DFT results

PBEsol predicts that a 2D form of NiMgClBr3 has a net spin moment of 0.33 μ_B/atom. PET-MAD-S 1.6 (machine-learned potential) gives orthorhombic Sr2Si (Pnma) (-0.75% biaxial strain in the (010) plane) a strain-induced change in total energy of 0.702 meV per atom and a mean in-plane stress (negative in compression) of -0.442 GPa. GFN1-xTB (tight binding) predicts that Bi2Se (bismuth selenide) (No. 164) (biaxially strained by +1% in the (10-10) plane) (remark: doubtful: the cells may differ in a second way, such as a distortion that only some of them made, so their differences needn't come from the stated change) has a strain-induced change in total energy of -21.19 meV per atom and a mean in-plane stress (negative in compression) of 0.651 GPa. Stillinger-Weber (force field) gives zinc-blende ZnS (biaxially strained by +1.6% in the (001) plane) a cell volume per atom of 20.0 Å^3/atom. In experiments on unstrained ZnS (F-43m), the volume is 20.51 Å³/atom (diffraction). PBE gives a 2D form of Bi2Te3 (dibismuth tritelluride) a lattice parameter along the a axis of 4.428 Å, an avg. NN distance r_NN of 3.123 Å, a thickness t measured between outermost atomic centres of 7.573 Å, a shortest Bi–X distance (X in the first shell) of 3.083 Å and a longest Bi bond length in the first coordination shell of 3.286 Å. PBE gives La2LuAl3O9 (lanthanum lutetium aluminum oxide) (No. 65) (pressure: 7.5 GPa) a cell volume per atom of 10.3 Å^3/atom. PBEsol gives CaTeO4 (Cmcm) a total (electronic + ionic) dielectric constant of 10.0. LDA predicts that Co4C2AsCl (No. 187) (remark: doubtful: it includes the strain energy of another functional's geometry) has a ΔH_f of 0.07 eV atom⁻¹. PBE gives AlNbO4 (aluminum orthoniobate) (No. 65) (ε_[001] = +1%, uniaxial) a cell volume per atom of 10.6 Å^3/atom. rev-vdW-DF2 predicts that CuSn3O4 (copper tin oxide) (No. 99) has a ρ of 5.995 g/cm3, an avg. NN distance r_NN of 2.136 Å, a lattice parameter along the a axis of 3.844 Å, a length of lattice vector c of 9.065 Å and an average of the 4 shortest interatomic distances from the Cu site of 1.955 Å. PET-MAD-S 1.6+D3(BJ) (machine-learned potential) predicts that Mo3WS3Se5 (No. 156) (biaxially strained by -1.5% in the (0001) plane) has a cell volume per atom of 19.1 Å^3/atom. LDA gives hcp iridium (No. 194) an electronic density of states near the Fermi level (within about 0.2 eV) of 1.225 states/eV per atom. PBE predicts that RuCo2NiSi8 (ruthenium cobalt nickel silicide) (No. 10) (biaxially strained by -3.6% in the (100) plane) has a cell volume per atom of 13.2 Å^3/atom. r2SCAN predicts that CoPdOSe (No. 160) has an electronic density of states near the Fermi level (within about 0.2 eV) of 0.444 states/eV per atom and a Fermi-surface average of v_F of 2.832 10⁵ m/s. r2SCAN predicts that Ti3V2Ge3 (titanium vanadium germanide) (No. 193) (+1.6% axial strain along [0001] at fixed cross-section) has an electronic density of states near the Fermi level (within about 0.4 eV) of 0.686 states/eV per atom, a strain-induced change in total energy of 3.867 meV per atom and a tension-positive uniaxial stress of 5.288 GPa. PBEsol predicts that Ba2BiVO6 (barium bismuth vanadium oxide) (No. 123) has a lattice parameter along the a axis of 4.208 Å, a length of lattice vector c of 8.242 Å, a ρ of 7.174 g/cm3 and an avg. NN distance r_NN of 2.153 Å. PBEsol predicts that a 2D form of WSe2 (tungsten(IV) selenide) (in-plane strain: +2%, biaxial) has a min. optical phonon freq. at Γ (imag. as negative) of 171.6 1/cm. rVV10 gives ordered WSe0.5Te1.5 (No. 187) (P3m1-ordered, unlike-pair fraction 0%) a ρ of 9.103 g/cm3, an avg. NN distance r_NN of 2.722 Å, a lattice parameter along the a axis of 3.531 Å and a length of lattice vector c of 28.02 Å. PBE predicts that intermetallic SnGa7 (No. 146) has a cell volume per atom of 20.5 Å^3/atom. PBEsol predicts that Sc3InGa2N6 (P3m1) (-3.6% biaxial strain in the (0001) plane) (remark: doubtful) has an orientationally averaged electronic relative permittivity ε_r,∞ of 9.560 and a polarization-averaged long-wavelength refractive index of 3.092. PBEsol predicts that AlGa2BP4 (No. 156) has a ΔH_f of -0.25 eV atom⁻¹. r2SCAN predicts that In4SbP3 (P-43m) (+4.5% biaxial strain in the (001) plane, other dimensions held) has a strain-induced change in total energy of 41.71 meV per atom and a mean in-plane stress (negative in compression) of 4.830 GPa. MACE-MPA-0 (machine-learned potential) predicts that HfZrGe2O8 (P-4m2) has a min. optical phonon freq. at Γ (imag. as negative) of -83.73 1/cm. GW (G0W0 from PBEsol) gives Pb4SSeTe2 (No. 25) (biaxially strained by +1.6% in the (001) plane) a calculated E_g of 0.60 eV.